Q: What does r2SCAN+rVV10 give for Li2PdAl (F-43m)?
A: The average volume per atom is 13.9 Å³ per atom.
When it is measured, the volume is 13.72 Å³/atom (diffraction).

Task: estimate the DFT (PBEsol) result for TiSiO4 (titanium orthosilicate) (P321, #150).
Answer: electron band mass 2.11 m_e

Task: estimate the DFT (PBEsol) result for monoclinic InGaO3 (+0.8% biaxial strain in the (001) plane).
Answer: longest O bond length in the first coordination shell 1.880 Å and strain perpendicular to the (001) plane -0.558 %

Task: estimate the PBE+D3 result for As2SeTe2 (R3m, #160) (remark: doubtful: it includes the strain energy of another functional's geometry).
Answer: energy per atom referenced to the C2/m structure -36.94 meV atom⁻¹